Calculated properties

Calculations on Lu [P63/mmc] with PET-OMAD-S (machine-learned potential) yield a VRH shear modulus G of 27.16 GPa, a modulus of elasticity (Hill average) of 68.44 GPa, a C11 of 88.35 GPa, a C12 of 31.77 GPa, a C13 of 22.32 GPa and a C33 of 98.35 GPa. In experiments on Lu (P63/mmc), the shear modulus is 27.1 GPa, the Young's modulus is 68.6 GPa (CRC handbook value), the C11 is 86.23 GPa (hcp, single crystal, 300 K), the C12 is 32 GPa (single crystal), the C13 is 28 GPa (hcp, single crystal, 300 K, adiabatic) and the C33 is 80.9 GPa (295 K, measured values compiled by Hearmon).